{"formula": "In₅NP₃As", "sg": "#8", "case": "(010) surface plane, 8.1 Å slab", "xc": "r2SCAN+D3(BJ)", "surface energy per unit area [J/m²]": 0.79}
{"formula": "LaSbO4", "sg": "C2/c", "case": "N substituting for O (4-fold site), 1 in 16", "xc": "HISS", "remark": "doubtful", "computed largest energy gap near the Fermi level [eV]": 3.614}
{"formula": "NbRuNiAl", "sg": "#119", "case": "(100) surface plane, 8.0 Å slab", "xc": "HSE06", "remark": "doubtful: it includes the strain energy of another functional's geometry", "surface energy per unit area [J/m²]": 2.58}
{"formula": "SrPtAlGaSi", "sg": "#5", "xc": "HSE06", "computed band gap Eg [eV]": 0.00}
{"formula": "VPd₂Zn", "sg": "#123", "xc": "PBEsol", "elastic stiffness coefficient c13 [GPa]": 151.6, "elastic stiffness coefficient c33 [GPa]": 260.6, "elastic stiffness coefficient c44 [GPa]": 109.1, "VRH Poisson's ratio": 0.304, "vL (polycrystal) [km/s]": 5.547, "vt (polycrystal) [km/s]": 2.946}
{"formula": "Ti₅Sn₃", "sg": "#193", "case": "yttrium on the titanium site (15-fold site), substituted fraction x = 1/20", "xc": "r2SCAN+SOC", "remark": "doubtful: it includes the strain energy of another functional's geometry", "energy of substitution [eV]": -0.46}
{"formula": "kagome-staircase Ni₃V₂O₈", "xc": "MS1", "largest local magnetic moment (spin contribution) [μB]": 1.648, "experiment": "ordered moment 2.28 μB (single crystal, for Ni, 0.1 K, single-crystal neutron diffraction)"}
{"formula": "Mg₉In₂Al", "sg": "#123", "case": "cadmium on the magnesium site (site 1 of 4), substituted fraction x = 1/36", "xc": "r2SCAN+SOC", "remark": "doubtful: it includes the strain energy of another functional's geometry", "energy of substitution [eV]": -0.07}
{"formula": "RbTlCdSe₂", "sg": "#12", "case": "(010) surface plane, 6.6 Å slab", "xc": "HISS", "computed minimum direct band gap [eV]": 2.585}
{"formula": "Mg₂Ac₄Ni₂O₁₁N", "sg": "#123", "case": "middle dopant pair", "xc": "r2SCAN+rVV10", "remark": "doubtful: it includes the strain energy of another functional's geometry", "pair interaction energy E_int (negative values indicate attraction) [eV]": 0.021}
{"formula": "Ba3Pd7Ag2", "sg": "C2/m", "case": "Zn substituting for Ag, 1 in 6", "xc": "r2SCAN", "lattice constant a [Å]": 9.833, "unit-cell edge length b [Å]": 5.676, "c-axis lattice parameter [Å]": 9.545, "avg. dopant–NN distance (6 neighbors) [Å]": 2.656, "relative variation of the volume per atom [%]": -0.420}
{"formula": "Mg₂Rh₃Ge₂", "sg": "#166", "case": "(101̄1) surface plane, 3.6 Å slab", "xc": "WC", "E_vac − EF [eV]": 3.50}